DFT results

- Ga₂In₂N₅Sc (space group Immm): SevenNet-0 (machine-learned potential) (remark: without LO-TO splitting) maximum zone-center phonon frequency (no LO-TO splitting) 522 cm-1
- CoInLa₃S₇ (space group P6₃), FM state: HSE06 hybrid DFT largest atomic spin magnetic moment 1.182 μB
- scheelite-type BaMoO₄ (space group I4₁/a), biaxially strained by +3% in the (001) plane: HSE06 hybrid DFT average volume per atom 17 Å^3/atom [experiment: unstrained BaMoO4 (I41/a): volume 16.67 Å³/atom (298 K, diffraction)]
- orthorhombic CoMnSi, biaxially strained by +1% in the (001) plane: MS1 magnetization M 1.3 μ_B/atom
- Nb₂ReS₈W (space group Pmm2), 57% unlike-species pairs, Pmm2 ordering: GFN1-xTB (tight binding) theoretical band-gap energy 0.0 eV
- Ni6AlTe2 (space group I4mm): r2SCAN meta-GGA density of states within about 0.2 eV of the Fermi energy 0.588 states/eV per atom
- CI₂Y₂ (space group P3̄m1): rev-vdW-DF2 E_form -1.3 eV atom⁻¹
- C17H15PO4 (space group P1): r2SCAN0 theoretical band-gap energy 4.8 eV